DFT results

formula & symmetry & lab value & functional & theoretical E_g^dir [eV] \\
\hline
Dion–Jacobson CsCa2Nb3O10 & P4/mmm, #123 & CsCa2Nb3O10 (Pna21): band gap = 3.65 eV (powder, diffuse reflectance) & HSE06 & 3.54 \\
Li3NbTe4 & P-43m & - & HSE06 & 2.47 \\